Hf2TiVN4 (space group P2/m) | GGA-PBE | density of states within about 0.4 eV of the Fermi level: 0.368 states/eV per atom | largest spin moment on one atom: 1.177 μB
InGaO3 (space group Cm) | GGA-PBE | volume: 12.5 Å³/atom; vs experiment: InGaO3 (P63/mmc): volume = 11.42 Å³/atom (diffraction)
half-Heusler ScNiSb | DFT-LDA | calculated smallest direct gap: 1.352 eV
Ir2Ni2GeSi (space group P3m1) | GGA-PBE | lattice constant a: 4.067 Å | lattice constant c: 5.528 Å | density: 12.63 g/cm³ | mean distance to the nearest neighbour: 2.449 Å
SnSiO4 (space group F-43m) | PBE0 | calculated band gap: 5.42 eV
GaAlP2 (space group Cm), -2.25% uniaxial strain along [010] | GFN1-xTB (tight binding) | energy relative to the unstrained cell: 3.695 meV/atom | uniaxial stress, positive in tension: -2.450 GPa
CdZnS2 (space group Cm), +1% uniaxial strain along [001] | DFT-LDA | hole mass (harmonic mean over directions): 0.330 m_e | energy relative to the unstrained cell: 0.492 meV/atom | uniaxial stress, positive in tension: 0.744 GPa
FePt2Co (space group Pmmm) | GGA-PBE | density of states within about 0.2 eV of the Fermi level: 0.965 states/eV per atom | mean Fermi velocity: 3.153 10⁵ m/s | spin polarisation near the Fermi level: -59.88 % | largest spin moment on one atom: 3.000 μB
HfZrS3Se (space group P3m1), +2% uniaxial strain along [0001] | PBE+D3(BJ) | lowest optical phonon at the zone centre (negative if imaginary): 24.07 cm⁻¹
Fe3TlSe3 (space group P63/m), spins alternating (0001) planes | DFT-LDA | net magnetic moment: 0.00 μB/atom
LaScF6 (space group P2/m) | SCAN (remark: doubtful) | hole mass (harmonic mean over directions): 5.334 m_e
SnGe3O8 (space group P2), -1% uniaxial strain along [001] | GGA-PBEsol (remark: doubtful) | hole mass (harmonic mean over directions): 1.095 m_e
Lu2PCl2Br (space group P2/m), on the lattice of Sc2PCl2Br | rev-vdW-DF2 | calculated band gap: 1.12 eV
CdHgZn3S5 (space group R3m), -2.25% biaxial strain in the (11-20) plane | Stillinger-Weber (force field) | volume: 21.2 Å³/atom
Zr3Hf3N8 (space group R-3m) | WC | volume: 13.2 Å³/atom
TiCuAl2 (space group Imm2), +1.5% uniaxial strain along [010] | GGA-PBE | longest distance from Cu to its first shell of neighbours: 2.930 Å
GeSi3C4 (space group Pmm2) | GGA-PBEsol | lowest optical phonon at the zone centre (negative if imaginary): 212.2 cm⁻¹
BaSnF6 (space group R-3) | DFT-LDA | calculated band gap: 5.62 eV
FeCoPd (space group P3m1), +1% uniaxial strain along [0001] | AM05 | density of states within about 0.2 eV of the Fermi level: 1.224 states/eV per atom | mean Fermi velocity: 2.370 10⁵ m/s | spin polarisation near the Fermi level: -72.31 % | largest spin moment on one atom: 2.689 μB
HfZrSiGeO8 (space group I-4m2), +3.6% biaxial strain in the (001) plane | r2SCAN meta-GGA | calculated smallest direct gap: 4.986 eV
VNiSi4 (space group R-3m) | GGA-PBE | formation energy: -0.20 eV/atom
Ag2Cu3NiSn2 (space group R3m), at 1.5 GPa | r2SCAN meta-GGA | density of states within about 0.2 eV of the Fermi level: 0.308 states/eV per atom
Be5Hf (space group P6/mmm), +3% shear strain between [1-100] and [0001] | GGA-PBE | density of states within about 0.2 eV of the Fermi level: 0.230 states/eV per atom | energy relative to the unstrained cell: 4.622 meV/atom | shear stress: 4.843 GPa
Rh2Pt (space group R32) | optB86b-vdW | density of states within about 0.2 eV of the Fermi level: 1.983 states/eV per atom